GFN1-xTB (tight binding) gives Sn2GeSi9 (P3m1) (ε_[0001] = -1.2%, uniaxial) an E(ε) − E(0) of 1.317 meV per atom and a stress along the uniaxial loading direction (positive for tension) of -1.606 GPa. DFT (PBEsol) gives NbRu5Al4 (P4/mmm) a K_0 of 224 GPa. DFT (PBEsol) gives In2Ga2NSb3 (P3m1) ([11-20]–[0001] shear strain: +3.6%) a softest optical mode frequency at q = 0 (negative if unstable) of 24.56 cm^-1. DFT-LDA gives Cs2Zn2AsP (C2/m) an enthalpy of formation of -0.44 eV/atom. HSE06 hybrid DFT predicts that LiBeSb (P63mc) has a calculated minimum direct energy gap of 1.753 eV. SevenNet-0 (machine-learned potential) gives TaSi2 (Fddd) ([100]–[001] shear strain: +4.5%) (remark: without LO-TO splitting) a highest optical phonon frequency at Γ of 334 cm^-1. PET-MAD-S 1.6+D3(BJ) (machine-learned potential) gives Cu2Al2SeSTe2 (C2) a cell volume per atom of 23.0 Å³ per atom. PBEsol+SOC gives CsLiCuAgBr4 (C2) (remark: doubtful: it includes the strain energy of another functional's geometry) an energy relative to the composition-weighted average of CsLiCu2Br4 and CsLiAg2Br4 in their I222 forms of 0.921 meV per atom. HSE06 hybrid DFT predicts that Mg6SeTe5 (R3) (remark: doubtful: it includes the strain energy of another functional's geometry) has an enthalpy of formation of -1.09 eV/atom. vdW-DF-cx predicts that BiTeF (P3m1) (remark: without LO-TO splitting) has a highest optical phonon frequency at Γ of 183 cm^-1. HSE06+D3 gives Ga2TeSe (P-6m2) (+2.4% strain along [11-20], no Poisson relaxation) a calculated minimum direct energy gap of 0.764 eV, an E(ε) − E(0) of 3.678 meV per atom and a stress along the uniaxial loading direction (positive for tension) of 1.918 GPa. Measurements on GaTe0.5Se0.5 (alloy, monoclinic, C2/m) find a band gap of 1.8 eV (nanostructure, photoluminescence). r2SCAN meta-GGA predicts that alpha-cristobalite GeO2 (P41212) (+1.5% uniaxial strain along [100]) (remark: without LO-TO splitting) has a highest optical phonon frequency at Γ of 952 cm^-1. Experiment gives unstrained GeO2 (rutile, P42/mnm) a highest zone-centre phonon of 870 cm⁻¹ (B2g Raman).